AlGaMgO<sub>4</sub> (R3m)
functional: PBE
volume: 10.6 Å³/atom

Pt<sub>2</sub>AlCu<sub>9</sub> (P4/mmm)
functional: PW91
volume: 12.7 Å³/atom

alpha-SnO, -0.75% biaxial strain in the (001) plane
functional: PBE+D3(BJ)
volume: 17.3 Å³/atom
measured: unstrained SnO (P4/nmm): volume 17.46 Å³/atom (diffraction)

SnTeO<sub>4</sub> (Cmmm), at 5 GPa
functional: PBEsol
volume: 13.0 Å³/atom

YAl<sub>4</sub>GaN<sub>6</sub> (P3m1)
functional: PET-OMAD-S (machine-learned potential)
volume: 11.7 Å³/atom

CrGa3Al2 (R-3c)
functional: PBE
volume: 15.1 Å³/atom

ordered SrHf<sub>0.5</sub>Ti<sub>0.5</sub>O<sub>3</sub> (I4/m)
functional: PBEsol
volume: 12.6 Å³/atom

rock-salt GeS
functional: PBEsol
volume: 19.0 Å³/atom
measured: GeS (Pnma): volume 20.48 Å³/atom (diffraction)

Al<sub>2</sub>Cu (P-3m1), +3% biaxial strain in the (11-20) plane
functional: EAM (force field)
remark: doubtful: it relaxed to a cell whose proportions differ from the given one's by over 8%
volume: 15.6 Å³/atom
measured: unstrained Al2Cu (I4/mcm): volume 14.96 Å³/atom (diffraction)

TaNb<sub>3</sub>CN<sub>3</sub> (Pmm2), +0.5% uniaxial strain along [001]
functional: PBE
volume: 11.1 Å³/atom

ScNbCo<sub>2</sub>Sn<sub>2</sub> (R3m)
functional: LDA
volume: 17.4 Å³/atom

Li<sub>4</sub>AsH (I4<sub>1</sub>/a), -0.75% uniaxial strain along [001]
functional: PET-MAD-S 1.6+D3(BJ) (machine-learned potential)
volume: 14.6 Å³/atom

YAlSe<sub>3</sub> (Pm-3m), at 2.5 GPa
functional: SevenNet-l3i5 (machine-learned potential)
volume: 22.6 Å³/atom

GaN (P-6m2)
functional: MACE-MPA-0 (machine-learned potential)
volume: 10.1 Å³/atom
measured: GaN (P63mc): volume 11.52 Å³/atom (diffraction)

TaMoS<sub>3</sub>Se (P3m1), +0.5% biaxial strain in the (0001) plane
functional: r2SCAN+D3(BJ)
volume: 19.4 Å³/atom

CoPtNi (Imm2), -2% biaxial strain in the (001) plane
functional: PBE
volume: 12.4 Å³/atom

Co<sub>2</sub>Ni<sub>2</sub>PbGe (P3m1)
functional: PBEsol
volume: 13.0 Å³/atom

GeGa<sub>2</sub>Te<sub>4</sub> (I-4m2)
functional: PBE
volume: 28.0 Å³/atom

Pb<sub>3</sub>S<sub>2</sub>Se (I4/mmm)
functional: TPSS
volume: 27.6 Å³/atom

ScAlO<sub>3</sub> (R32), +1.5% biaxial strain in the (11-20) plane
functional: PBEsol
volume: 10.2 Å³/atom
measured: unstrained ScAlO3 (Pnma): volume 9.30 Å³/atom (293 K, diffraction)

BaNi2N2O8 (R-3)
functional: PBEsol
volume: 10.5 Å³/atom

MgCr<sub>2</sub>O<sub>4</sub> (I4<sub>1</sub>/amd), +3% biaxial strain in the (001) plane
functional: PET-OMat-S (machine-learned potential)
volume: 11.2 Å³/atom
measured: unstrained MgCr2O4 (I41/amd): volume 10.31 Å³/atom (diffraction)

cubic perovskite PbTiO<sub>3</sub>, at 6 GPa
functional: RPBE
volume: 12.4 Å³/atom
measured: PbTiO3 (P4mm) at ambient pressure: volume 12.62 Å³/atom (298 K, diffraction)

CrSO<sub>6</sub> (P4mm)
functional: PET-OMAD-S (machine-learned potential)
volume: 13.2 Å³/atom